Simulation summary

Q: What does PBEsol give for a Sc atom occupying a La lattice site in LaFe (R-3m, No. 166) (substitution level 1/14)?
A: The lattice parameter along the a axis is 3.928 Å, the lattice parameter c is 20.90 Å, the mean dopant–neighbour distance over the 6 closest atoms is 2.743 Å and the per-atom volume change ΔV/V0 is -2.096 %.

Task: estimate the PET-OMAD-S (machine-learned potential) result for a Cl atom occupying a S lattice site (site 3 of 6) in TiSn3S6Te2 (P3m1, No. 156) (substitution level 1/24) (remark: doubtful: it includes the strain energy of another functional's geometry).
Answer: substitution energy E_sub -0.30 eV

Task: estimate the r2SCAN result for a Co atom occupying a Ge lattice site in α-cristobalite GeO2 (substitution level 1/8) (remark: doubtful).
Answer: per-atom volume change ΔV/V0 1.555 %

Q: What does BEEF-vdW give for a Pd atom occupying a Rh lattice site in Mg2RhSn (P6_3/mmc, No. 194) (substitution level 1/8)?
A: The near-Fermi-level density of states (DOS, window half-width ≈ 0.4 eV) is 0.349 states/eV per atom.

Q: What does r2SCAN give for Ba2Mg2Au2Si3Ge (C2, No. 5)?
A: The average nearest-neighbor distance around Si (CN = 5) is 2.636 Å and the average nearest-neighbor distance around Ge (CN = 5) is 2.742 Å.

Q: What does r²SCAN+rVV10 give for neutral interstitial C in ZrCoZnIn (F-43m, No. 216) (periodic cell with 32 atoms)?
A: The near-Fermi-level density of states (DOS, window half-width ≈ 0.4 eV) is 0.414 states/eV per atom, the spin polarization near the Fermi level is -36.45 %, the net spin magnetisation per cell is 4.267 μB and the maximum spin magnetic moment on a single atom is 1.359 μB.

Q: What does SCAN+rVV10 give for Ta substituting for Ga in Ga2Te5 (I4/m) (1 in 8)?
A: The net spin magnetisation per cell is 1.996 μB and the maximum spin magnetic moment on a single atom is 1.119 μB.

Task: estimate the PET-OMat-S (machine-learned potential) result for Zr2RuPd (P4/mmm, No. 123).
Answer: ΔEf -0.61 eV/atom

Task: estimate the PBEsol result for Co4Ag5Cu3 (P3m1, No. 156).
Answer: ΔEf 0.22 eV/atom

Q: What does HSE06 give for a neutral Si vacancy (site 3 of 3) in ordered Sn0.375Ge0.25Si0.375 (P3m1, No. 156) (32 atoms per supercell, pure elements as reference) (remark: doubtful: it includes the strain energy of another functional's geometry)?
A: The formation enthalpy is 0.05 eV.

Task: estimate the SevenNet-0 (machine-learned potential) result for a neutral Hf-on-Ta antisite defect in HfZrTaSi6 (P2, No. 3) (36 atoms per supercell, pure elements as reference).
Answer: formation enthalpy -0.22 eV

Task: estimate the r2SCAN result for MgZn7S5Se3 (Cm, No. 8).
Answer: lattice parameter along the a axis 26.43 Å, lattice constant b 3.907 Å and lattice parameter c 6.767 Å

Task: estimate the PBEsol result for a neutral W vacancy in Ti4WC4N (R-3m) (40-atom cell, from the pure elements).
Answer: formation enthalpy 4.28 eV

Task: estimate the HSE06 result for Mg2Au3Bi(110) (P4/mmm, No. 123) (t_film = 9.4 Å).
Answer: calculated VBM–CBM gap 0.00 eV

Task: estimate the HSEsol result for In2Te3(10-11) (R-3c, No. 167) (t_film = 12.2 Å).
Answer: calculated VBM–CBM gap 0.86 eV
Experiment gives bulk In2Te3 (α, F-43m) a band gap of 1.1 eV (298 K).

Task: estimate the MACE-MPA-0 (machine-learned potential) result for MnIrSi2 (C2/m, No. 12).
Answer: Voigt–Reuss–Hill shear modulus 71.23 GPa, isotropic Young's modulus in the Voigt–Reuss–Hill (VRH) scheme 194.2 GPa, single-crystal elastic constant C11 367.2 GPa, single-crystal elastic constant C12 206.2 GPa, single-crystal elastic constant C13 203.0 GPa and single-crystal elastic constant C33 241.5 GPa

Task: estimate the SG4 result for Ce2Co3IrB4C2 (C222).
Answer: V/N 11.1 Å³/atom

Q: What does r2SCAN give for ScAuZnAl(110) (F-43m, No. 216) (t_film = 9.1 Å)?
A: The calculated VBM–CBM gap is 0.00 eV.

Task: estimate the HSE06 result for BaPb3SeS3 (I4/mmm).
Answer: ρ_calc 6.698 g/cm3, nearest-neighbor distance averaged over all atoms 2.991 Å, lattice parameter along the a axis 6.142 Å, lattice parameter c 24.55 Å, average nearest-neighbor distance around S (CN = 6) 3.065 Å and average nearest-neighbor distance around Se (CN = 6) 3.087 Å

Task: estimate the PBEsol result for a Pb atom occupying an Al lattice site in Ni2CuAl (I4/mmm, No. 139) (substitution level 1/8).
Answer: near-Fermi-level density of states (DOS, window half-width ≈ 0.4 eV) 0.419 states/eV per atom

Task: estimate the MACE-MPA-0 (machine-learned potential) result for a Cu atom occupying an Au lattice site (site 2 of 3) in V2Au3 (P4/nmm, No. 129) (substitution level 1/24) (remark: not the ground state).
Answer: substitution energy E_sub 0.23 eV

Q: What does SevenNet-0 (machine-learned potential) give for CaAlSi(100) (I4_1md, No. 109) (t_film = 4.2 Å)?
A: The surface energy per unit area is 0.77 J m⁻².

Q: What does MN12-SX give for K2Al2SeS3 (P1)?
A: The median of the optical transition energies is 7.455 eV.

Q: What does SevenNet-0 (machine-learned potential) give for In substituting for Cd in CsCl-type TmCd (Pm-3m) (1 in 16)?
A: The substitution energy E_sub is -0.30 eV.

Q: What does optB88-vdW give for FeCo4(0001) (R-3m, No. 166) (t_film = 8.0 Å)?
A: The total magnetic moment per atom is 1.93 μB per atom.

Q: What does PBEsol give for AuCu (Pm-3m, No. 221)?
A: The ΔEf is -0.04 eV/atom.
Experiment gives AuCu (P4/mmm) a formation enthalpy of -18 kJ/mol, or -0.091 eV/atom.

Q: What does vdW-DF give for a neutral Pt-on-Pd antisite defect in PtPdIn (C2/m, No. 12) (periodic cell with 36 atoms)?
A: The near-Fermi-level density of states (DOS, window half-width ≈ 0.4 eV) is 0.356 states/eV per atom.

Q: What does vdW-DF3-opt1 give for ScPt5As (P4/mmm, No. 123)?
A: The V/N is 16.2 Å³/atom.

Q: What does MACE-MPA-0 (machine-learned potential) give for Ir2Ni12CuAg (Cmmm)?
A: The Voigt–Reuss–Hill shear modulus is 85.92 GPa, the isotropic Young's modulus in the Voigt–Reuss–Hill (VRH) scheme is 226.3 GPa, the Γ-point frequency of the computational cell's topmost phonon branch is 265.8 cm^-1, the enthalpy of mixing ΔH_mix from the Fmmm end members IrNi6Cu and IrNi6Ag is 3.772 meV/atom, the Hill-averaged Poisson ratio is 0.317 and the speed of sound (longitudinal, polycrystalline) is 5.409 km s⁻¹.

Q: What does PBEsol give for Cu2NiO3(010) (Pmmn, No. 59) (t_film = 9.3 Å) (remark: not the ground state)?
A: The vacuum work function is 4.83 eV.

Q: What does r2SCAN give for the (11-20) surface of PdNiCuIn2 (P3m1) (4.3 Å film)?
A: The vacuum work function is 4.42 eV.

Q: What does SevenNet-0 (machine-learned potential) give for Hf5VNb2Co4 (I4/mmm, No. 139)?
A: The ΔEf is -0.21 eV/atom.